Simulation summary

We ran DFT-PBEsol on PtTa2C2 in No. 139 and found that its net magnetization is 0.0 Bohr magnetons per atom.
When Cu2ReCl6 in P321 is calculated with hybrid DFT (HSE06), the calculated bandgap energy is 2.4 eV.
When Mg35Se in No. 6 is calculated with DFT (r2SCAN), the formation energy from the elements is 0.0 eV/atom.
We ran r²SCAN+rVV10 on CsRbAg2PdTe3 in P21/m and found that its G is 12 GPa and its E is 32 GPa.
We ran derived from a search for surface states (r²SCAN) on LT-zirconium(IV) molybdate (remark: may differ on a face or cut of like energy; a learned potential puts a cut that couldn't be used 0.09 J/m² lower) and found that its bulk bandgap retention at the surface with a semilocal functional is 71 %.
We ran DFT (r2SCAN) on Re3N in P63/mmc and found that its bulk modulus B is 409 GPa. Experiment gives Re3N (hexagonal, P-6m2) a bulk modulus of 395 GPa (powder, experimental bulk modulus from cited work).
We ran r²SCAN+U on α-Ti3Na2Cl8 and found that its bulk modulus B is 25 GPa.
We ran DFT (r2SCAN) on Ga2Zn5Mg6Sb2O18F2 in No. 82 and found that its net magnetization is 0.0 Bohr magnetons per atom.
When the (201) facet of Hf2ThO6 in No. 62 (against: GaN) is calculated with band alignment (HSE06, as a correction to r²SCAN) (remark: about 0.7 eV more on a face of like energy), the HSE06 valence band offset (hole barrier) from GaN is 0.72 eV and the limiting energy barrier from GaN at the lowest-energy facet with the HSE06 hybrid functional is 0.72 eV.
When Bi31GdO16Se32 in No. 1 is calculated with r²SCAN+rVV10 (remark: the magnetic order is undecided), the largest site-resolved magnetic moment is 6.84 μB.
We ran r²SCAN+rVV10 on a neutral vacancy on the S sublattice (V_S) in OsIr3Sb3Te2S3 in No. 146 and found that its change in net magnetic moment per vacancy is 0.00 μB.
We ran DFT (r2SCAN) on Ti3LiO4 in No. 12 and found that its energy of cohesion is 6.13 eV/atom and its N(EF) is 0.37 per eV per atom.
We ran the study of adsorption in HSE06 (starting from r²SCAN's structures) on the (110) surface of B2 IrAl in Pm-3m and found that its HSE06-calculated hydrogen adsorption energy ΔE_H is -0.79 eV, its energy of adsorption of CO from the Heyd–Scuseria–Ernzerhof (HSE06) functional is -2.16 eV and its atomic hydrogen adsorption energy minus CO adsorption energy with the HSE06 hybrid functional is 1.37 eV.
When TaRu2 in P-3m1 is calculated with DFT (r2SCAN), the crystallographic density Dx is 14.08 g/cm^3, the decomposition energy (negative if stable) is 475 meV/atom, the energy of cohesion is 6.73 eV/atom and the N(EF) is 1.03 per eV per atom.
We ran DFT (r2SCAN) on the (110) facet of V2Cu5NaO12 in No. 201 and found that its E_surf is 0.7 J/m^2.
We ran DFT (r2SCAN) on Y3Al in Pm-3m and found that its net magnetization is 0.4 Bohr magnetons per atom.